DFT results

PET-OMat-S (machine-learned potential) run on WCs3O3F3 (space group R3) finished: cell volume per atom = 22.8 A^3/atom
SCAN+rVV10 run on MgCsP (space group P4/nmm) finished: cell volume per atom = 28.4 A^3/atom
DFT-PBEsol run on ZnBaTe2O7 (space group Ama2), at 7.5 GPa finished: cell volume per atom = 13.0 A^3/atom [expt.: ZnBaTe2O7 (Ama2) at ambient pressure: volume 14.12 Å³/atom (296 K, diffraction)]
PET-OMat-S (machine-learned potential) run on Ga6InP5As2 (space group R3m), -1.5% [11-20] uniaxial strain finished: cell volume per atom = 22.2 A^3/atom
DFT-HSE06 run on MoWO6 (space group R3m), at 2 GPa finished: cell volume per atom = 13.8 A^3/atom
r²SCAN+D3(BJ) run on Cu2SiO3 (space group Cmc21) finished: cell volume per atom = 12.4 A^3/atom
HISS run on zinc-blende CoN finished: cell volume per atom = 9.1 A^3/atom
SevenNet-l3i5 (machine-learned potential) run on SnPb2BaTe4 (space group P2/m) finished: cell volume per atom = 37.1 A^3/atom
r²SCAN+SOC run on PtLa2Se (space group P4/mmm) finished: cell volume per atom = 28.2 A^3/atom
DFT-r2SCAN run on CoGa2Ta (space group F222) finished: cell volume per atom = 14.2 A^3/atom
MS-B86bl run on Ag2Zn3 (space group R-3m) finished: cell volume per atom = 15.3 A^3/atom
AM05 run on ZnMg3SeTe3 (space group Pmm2) finished: cell volume per atom = 30.5 A^3/atom